Computed values

Experiment gives Na2RuO3 (C2/c) a volume of 11.30 Å³/atom (diffraction). GGA-PBEsol gives the sodium ruthenium oxide Na$_2$RuO$_3$ (space group C2/m, #12) an average volume per atom of 11.1 Å³ per atom. GGA-PBE gives the lithium silver fluoride Li$_2$Ag$_3$F$_6$ (space group C2/m, #12) (at the lattice parameters of Li$_2$Cu$_3$F$_6$) a nearest-neighbor distance averaged over all atoms of 1.958 Å and an avg. 1NN shell distance (Ag site) of 2.216 Å. GFN1-xTB (tight binding) gives ordered Sn$_{0.125}$Si$_{0.875}$C (space group P3m1, #156) (under biaxial strain of +1.2% in the (0001) plane) an average electron effective mass of 0.71 m₀. r²SCAN predicts that Al2PSb (space group R-3m) has an average volume per atom of 19.6 Å³ per atom.